DFT results

crystal & symmetry & case & functional & remark & result & observed \\
\hline
GeSiCSn & Pmm2 & - & LDA & - & N(E) within ~0.2 eV of E_F 0.269 states/eV per atom; Fermi velocity averaged over the Fermi surface 8.308 10⁵ m/s & - \\
MgZn2O3 & Imm2 & - & LDA & - & theoretical bandgap 1.68 eV & MgZn2O3 (alloy, P63mc): band gap = 3.99 eV (film, optical transmission) \\
In2GaAs3 & Imm2 & - & revPBE & doubtful: it includes the strain energy of another functional's geometry & ΔH_f -0.29 eV per atom & - \\
Pb4SSeTe2 & P2/m & - & GGA-PBE & - & theoretical bandgap 0.62 eV & - \\
In3Te2S & P-3m1 & - & LAK & - & N(E) within ~0.2 eV of E_F 0.419 states/eV per atom & - \\
SnSi3Ge4 & Cm & under biaxial strain of -1.5% in the (100) plane & r²SCAN & doubtful: the gap is so narrow that the bands may be crossed or inverted & theoretical lowest direct bandgap 0.110 eV & - \\
In8Se5S3 & Cm & - & PET-OMat-S+D3(BJ) (machine-learned potential) & - & ΔH_f -0.53 eV per atom & - \\
monoclinic NbTe2 & C2/m & +1.6% biaxial strain in the (001) plane & optB88-vdW & - & V/N 28.8 Å³/atom & unstrained NbTe2 (C2/m): volume = 26.20 Å³/atom (diffraction) \\
Ta3VC4 & Pmmm & - & GGA-PBE & - & N(E) within ~0.2 eV of E_F 0.397 states/eV per atom & - \\
Sr3Nb2O8 & R-3m & - & GGA-PBE & - & theoretical bandgap 4.38 eV & - \\
Ta2VC3 & P-3m1 & -2.4% uniaxial deformation along [0001] & GGA-PBEsol & - & N(E) within ~0.2 eV of E_F 0.411 states/eV per atom & - \\
Ag2PdBr4 & P4/mmm & - & r²SCAN & - & ΔH_f -0.45 eV per atom & - \\
strontium tin oxide & Imma & under biaxial strain of -0.75% in the (001) plane & MACE-MPA-0+D3(BJ) (machine-learned potential) & - & elastic strain energy 1.245 meV per atom; mean in-plane stress σ_∥ (positive = tensile) -2.002 GPa & - \\
Sr2TiSnO6 & I4/m & +1.6% uniaxial deformation along [100] & MACE-MPA-0 (machine-learned potential) & - & V/N 13.0 Å³/atom & - \\
TaNbSe5 & Amm2 & - & SevenNet-l3i5 (machine-learned potential) & - & V/N 29.3 Å³/atom & - \\
Rb2KMnF5 & P4/mbm & - & PBE+U & - & ΔH_f -2.83 eV per atom & - \\
WRu3O8 & C2/m & -4.5% biaxial strain in the (010) plane & GGA-PBEsol & - & lattice parameter along the a axis 9.053 Å; b-axis lattice constant 6.113 Å; unit-cell parameter c 4.525 Å; density 8.156 g/cm^3; mean nearest-neighbour distance 1.937 Å; shortest bond length from O to its first coordination sphere 1.935 Å & - \\
MgCd2ZnO4 & Cm & 10 GPa & HSE06@PBE & - & theoretical bandgap 1.91 eV & - \\
Zr6Co6Ni17 & Fm-3m & - & GGA-PBE & - & ΔH_f -0.31 eV per atom & - \\
gallium(III) antimonide & P4/nmm & constrained to the AlSb lattice & r²SCAN & doubtful & N(E) within ~0.2 eV of E_F 0.427 states/eV per atom; Fermi velocity averaged over the Fermi surface 9.117 10⁵ m/s & - \\
InGa3Al2P6 & Cm & - & GGA-PBEsol & - & V/N 21.0 Å³/atom & - \\
AlZn & P-6m2 & - & r2SCAN+D3(BJ) & - & V/N 15.1 Å³/atom & - \\
Y2ScInN4 & I4/mmm & - & GGA-PBE & - & hole conductivity effective mass (directional harmonic mean) 0.263 mₑ; isotropic shear modulus μ (Hill approximation) 110.3 GPa; Hill Young's modulus E_H 269.5 GPa; single-crystal elastic constant C11 291.1 GPa; single-crystal elastic constant C12 97.20 GPa & - \\
Hf2PtNiGe2 & P-4m2 & -1% biaxial strain in the (001) plane & GGA-PBE & without LO-TO splitting & highest Γ-point phonon frequency 237 cm⁻¹ & - \\